crystal & space group & system & theory & calculated bandgap energy [eV] & lab value \\
\hline
BaSb2SrZn & Cmc2_1 & - & HSE06 & 0.82 & - \\
rhombohedral SrInB$_{2}$O$_{6}$ & #148 & - & HSE06 & 0.00 & - \\
Cu2ZnI4 & I-42m & +2% uniaxial strain along [100], other dimensions held & HSE06 & 3.07 & Cu2ZnI4 (I-42m): band gap = 3.1 eV (film, optical absorption) \\
orthorhombic Hf$_{4}$C$_{3}$O & #65 & - & HSE06 & 0.00 & - \\
rhombohedral ordered Mg$_{0.6}$Zn$_{0.4}$Se$_{0.4}$Te$_{0.6}$ & #160 & +3% biaxial strain in (10$\bar{1}$0), no Poisson relaxation & LMBJ & 1.93 & - \\
Ga7P3As3Sb & R3m & +2.4% uniaxial strain along [0001] & HSE06 & 0.37 & - \\
orthorhombic Ca$_{2}$Cu$_{2}$In & #71 & - & HSE12s & 0.00 & - \\
orthorhombic FePt$_{2}$Ni & #65 & - & PBEsol+SOC & 0.00 & - \\